orthorhombic NbTi (space group No. 65), (100) facet, film thickness 4.8 Å by LDA → calculated bandgap energy 0.00 eV
Ta2NbAsC2 (space group Pm) by PBEsol → calculated bandgap energy 0.00 eV
orthorhombic GeSe by GLLB-SC → calculated bandgap energy 1.25 eV; vs experiment: band gap 1.1 eV (orthorhombic, indirect)
hexagonal CaLiAs (space group No. 189), (10-10) facet, film thickness 12.4 Å by HSE06@PBE → calculated bandgap energy 1.39 eV
TiNbO4 (space group Cmmm), (010) surface, 3.4 Å film by vdW-DF-C09 → calculated bandgap energy 0.00 eV
ZnTe (space group F-43m), (110) surface, 4.4 Å film by HSE06@PBE → calculated bandgap energy 3.16 eV; vs experiment: bulk ZnTe (F-43m): band gap 2.3 eV (300 K)
α-quartz SiO2 by HSE06 → calculated bandgap energy 7.59 eV; vs experiment: band gap 9.0 eV (quartz, approximate)
Na3AlGeSe (space group Ima2), (010) surface, 20.6 Å film by HSE06@PBE → calculated bandgap energy 0.95 eV
orthorhombic LaNiGa2 (space group No. 65), (100) facet, film thickness 10.7 Å by r2SCAN → calculated bandgap energy 0.00 eV
orthorhombic RbSrCl3 (space group No. 63) by PBEsol → calculated bandgap energy 4.99 eV
Hf2PtCu, (110)-cut slab, approximately 9 Å thick, with Zn on the outermost Cu sites by r2SCAN → calculated bandgap energy 0.00 eV
B1 PbSe, (110) facet, film thickness 8.6 Å by r2SCAN+rVV10 → calculated bandgap energy 1.31 eV; vs experiment: bulk PbSe (cubic, Fm-3m): band gap 0.28 eV
In4TeSeS2 (space group Cm), sheet, 2 layers by PBE0@PBE → calculated bandgap energy 2.37 eV
Sc6Ga2BAl3N12 (space group P31m) by B3LYP → calculated bandgap energy 3.89 eV
FeSi-type RuSi, (001) facet, film thickness 11.7 Å by r2SCAN0 → calculated bandgap energy 0.00 eV; vs experiment: bulk RuSi (P213): band gap 0.26 eV (electrical transport)
NaCO2 (space group P21/c) by LDA → calculated bandgap energy 3.23 eV
hexagonal KMgSb (space group No. 186), (10-10) facet, film thickness 8.3 Å by r2SCAN → calculated bandgap energy 1.14 eV
tetragonal Cu2AlGaSe4 (space group No. 82) by PBE0+D3(BJ) → calculated bandgap energy 2.21 eV; vs experiment: CuAl0.5Ga0.5Se2 (alloy): band gap 2.21 eV (single crystal, 10 K, from A exciton series, wavelength-modulated reflectivity)
SrZn2Ag (space group P4/mmm), (110) surface, 12.1 Å film by PBE → calculated bandgap energy 0.00 eV
monoclinic Mg2SnGe5O8 (space group No. 6) by HSE06@PBE → calculated bandgap energy 1.70 eV
rock-salt AgCl (space group No. 225) by PBEsol → calculated bandgap energy 0.72 eV; vs experiment: band gap 3.2 eV (rock-salt, 300 K, indirect)
θ-Al2O3 (space group C2/m) by PBEsol → calculated bandgap energy 4.37 eV; vs experiment: band gap 7.4 eV (θ)
monoclinic Li2GeSe3 (space group No. 9) by PBEsol → calculated bandgap energy 1.49 eV
monoclinic ZrGe2SiO8 (space group No. 6) by PBE0@PBE → calculated bandgap energy 4.23 eV